Calculated properties

When pyrite-type palladium dinitride (space group Pa-3) is calculated with vdW-DF2, the calculated energy gap between occupied and unoccupied states is 0.031 eV. We ran DFT-LDA on In2Co3O8 (space group C2/m) and found that its density of states N(E) averaged over approximately E_F ± 0.4 eV is 0.591 states/eV per atom, its spin polarization near the Fermi level is -33.74 % and its maximum local spin moment is 0.352 Bohr magnetons. We ran r2SCAN meta-GGA on Bi substituting for Ag in Pd2AgTe4 (space group Fd-3m) (1 in 8) and found that its density of states N(E) averaged over approximately E_F ± 0.4 eV is 0.548 states/eV per atom. When a slab cut parallel to the (010) plane of W4B3 (about 8 Å thick) is calculated with DFT (PBEsol), the density of states N(E) averaged over approximately E_F ± 0.2 eV is 0.571 states/eV per atom. We ran PBEsol+SOC on Os2NpSi2 (space group I4/mmm) and found that its net spin moment is 0.52 μ_B/atom. When a Lu dopant on an Y site (next to 3 S and 3 Se) in Y8CSe3S4 (space group R-3m) (1 in 16) is calculated with HSE06 hybrid DFT, the ΔE_sub is 0.39 eV. When a (100) slab of Al2Ti2Hf (space group P4/mbm) (3.7 Å film) is calculated with DFT (PBEsol), the vacuum work function is 4.11 eV. We ran PET-OMat-S (machine-learned potential) on Pt4CoMn4Fe (space group Amm2) and found that its volume per atom is 14.1 Å^3/atom. When a neutral O vacancy (3-fold site) in KLa2TaO6 (space group R3) (30-atom cell, from the pure elements) is calculated with DFT (PBEsol) (remark: doubtful: the cells may differ in a second way, such as a distortion that only some of them made, so their differences needn't come from the stated change), the ΔE_f is 6.26 eV. In experiments on OsBaF6 (R-3), a = 7.329, c = 7.266 Å (single crystal, 100 K, single-crystal X-ray diffraction). When OsBaF6 (space group R-3) is calculated with r2SCAN meta-GGA, the a-axis lattice constant is 7.443 angstrom, the length of lattice vector c is 7.174 angstrom, the volumetric mass density is 6.391 g cm⁻³, the average nearest-neighbor distance ⟨d_NN⟩ is 2.055 angstrom and the closest atom–atom distance is 1.949 angstrom. We ran MACE-MPA-0 (machine-learned potential) on a (110) slab of Mo4W5Nb (space group P4/mmm) (6.7 Å film) and found that its surface energy γ is 3.05 J/m2. We ran r2SCAN meta-GGA on a (001) slab of FeB-type zirconium monogermanide (10.7 Å film) and found that its surface energy γ is 1.39 J/m2.